First-principles data

At the DFT-PBEsol level, orthorhombic SbZn (No. 61) (+2% uniaxial deformation along [100], cell otherwise fixed) (remark: without LO-TO splitting) shows a highest phonon wavenumber at q = 0 (without LO–TO splitting) of 197 1/cm. Experiment gives unstrained SbZn (orthorhombic, Pbca) a highest zone-centre phonon of 195 cm⁻¹ (single crystal, infrared reflectivity).
According to DFT-PBEsol, BrCs (No. 225) (at the lattice parameters of CsCl) (remark: without LO-TO splitting) has a highest phonon wavenumber at q = 0 (without LO–TO splitting) of 98 1/cm. Experimentally, unstrained BrCs (Pm-3m) has a highest zone-centre phonon of 76.39 cm⁻¹ (measured phonon dispersion).
According to MACE-MPA-0 (machine-learned potential), GeNi3RuSi3 (No. 146) (remark: without LO-TO splitting) has a highest phonon wavenumber at q = 0 (without LO–TO splitting) of 326 1/cm.
According to DFT (LDA), tetragonal S2Si (No. 122) (at the lattice parameters of GeS2) (remark: without LO-TO splitting) has a highest phonon wavenumber at q = 0 (without LO–TO splitting) of 523 1/cm. In experiments on unstrained S2Si (bulk chain structure of edge-sharing tetrahedra, Ibam), the highest zone-centre phonon is 630 cm⁻¹ (Raman).
At the DFT-r2SCAN level, ordered Ta0.5Nb0.5P (No. 44) (biaxial ε∥ = +2.4%, (010) plane) (remark: without LO-TO splitting) shows a highest phonon wavenumber at q = 0 (without LO–TO splitting) of 386 1/cm.
According to PBE+rVV10L, AlB2-type LuB2 (P6/mmm) (remark: without LO-TO splitting) has a highest phonon wavenumber at q = 0 (without LO–TO splitting) of 681 1/cm.
According to DFT-r2SCAN, rock-salt CHf (No. 225) (remark: without LO-TO splitting) has a highest phonon wavenumber at q = 0 (without LO–TO splitting) of 420 1/cm.
According to MACE-MPA-0 (machine-learned potential), NbCrCSi (P4/mmm) (remark: without LO-TO splitting) has a highest phonon wavenumber at q = 0 (without LO–TO splitting) of 463 1/cm.
According to PET-OMat-S (machine-learned potential), HfO2 (No. 205) (remark: without LO-TO splitting) has a highest phonon wavenumber at q = 0 (without LO–TO splitting) of 678 1/cm. As measured, HfO2 (P21/c) has a highest zone-centre phonon of 773 cm⁻¹ (Raman scattering).
According to PET-OMAD-S+D3(BJ) (machine-learned potential), ordered W0.5Mo0.5SSe (No. 187) (biaxial ε∥ = +3%, (0001) plane) (remark: without LO-TO splitting) has a highest phonon wavenumber at q = 0 (without LO–TO splitting) of 431 1/cm.
According to DFT (LDA), AgAsSr (No. 194) (under uniaxial strain of -1.2% in the [1-100] direction) (remark: without LO-TO splitting) has a highest phonon wavenumber at q = 0 (without LO–TO splitting) of 197 1/cm.
According to PET-OMat-S (machine-learned potential), B4InSb5 (No. 8) (remark: without LO-TO splitting) has a highest phonon wavenumber at q = 0 (without LO–TO splitting) of 550 1/cm.
At the DFT-PBEsol level, ordered Ba0.5Sr0.5TiO3 (No. 160) (ε_biax = +2% in the (0001) plane, all other strains zero) (remark: without LO-TO splitting) shows a highest phonon wavenumber at q = 0 (without LO–TO splitting) of 766 1/cm.
At the PBE+D3 level, ordered Cd0.5Hg0.5Se0.5Te0.5 (No. 160) (remark: without LO-TO splitting) shows a highest phonon wavenumber at q = 0 (without LO–TO splitting) of 161 1/cm.
At the DFT-PBEsol level, AlN3Sc2 (No. 164) (under uniaxial strain of -0.8% in the [0001] direction) (remark: without LO-TO splitting) shows a highest phonon wavenumber at q = 0 (without LO–TO splitting) of 701 1/cm.
At the DFT (LDA) level, ordered In0.75Ga0.25Se (No. 121) (remark: without LO-TO splitting) shows a highest phonon wavenumber at q = 0 (without LO–TO splitting) of 255 1/cm.